DFT results

Compound; Space group; Case; Functional; Remark; Result; measured
Pt3Cu; R-3m; (10-10) face, 5.5 Å thick film; PET-MAD-S 1.6 (machine-learned potential); -; surface energy γ 2.0 J/m²; -
RbBrF2; R-3m; (11-20) face, 6.8 Å thick film; HSE06; -; E_vac − E_CBM 2.1 eV; -
zircon-type LuVO4; I4_1/amd; Pd(V) center, on 1 of 6 sublattice sites; PBEsol; -; "total spin moment per cell 1 μB; highest spin moment of any atom 0.310 μB"; -
Ni3Cu7; C2/m; (010) face, 5.3 Å thick film; r2SCAN; -; surface energy γ 2.1 J/m²; -
HfTe; -; (11-20) thin film, ≈7 Å thick, Te → S substitution at the outermost Te sites; PBEsol; -; work function Φ 3.5 eV; -
AlVO4; F-43m; -; PBEsol; -; E_f -2.6 eV atom⁻¹; -
RbVO3; Pbcm; (010) face, 22.6 Å thick film; r2SCAN; -; calculated direct band gap 3.167 eV; bulk RbVO3 (Pbcm): band gap 3.1 eV (powder, 295 K, diffuse reflectance)
Ga3AlBAs5; Cm; Fe(Ga) center (site 2 of 3), on 1 of 15 sublattice sites; r2SCAN+rVV10; doubtful: it includes the strain energy of another functional's geometry; substitutional energy 1.7 eV; -
Ba2ZnIn; Fm-3m; (110) surface, 5.8 Å film; AM05; doubtful: it includes the strain energy of another functional's geometry; surface energy γ 0.6 J/m²; -
Pd6Au2Ag; C2/m; (100) surface, 8.4 Å film; HSE12s; -; calculated band gap Eg 0.0 eV; -
In4Al3Sb7; Cm; Bi substituting for Sb (site 5 of 7), 1 in 21; HSE06; -; "calculated widest DOS gap near the Fermi level EF 0.961 eV; calculated occupied-unoccupied gap 0.961 eV"; -
Y2ZnIn; P4/mmm; (110) surface, 7.6 Å film; r2SCAN+SOC; -; work function Φ 3.7 eV; -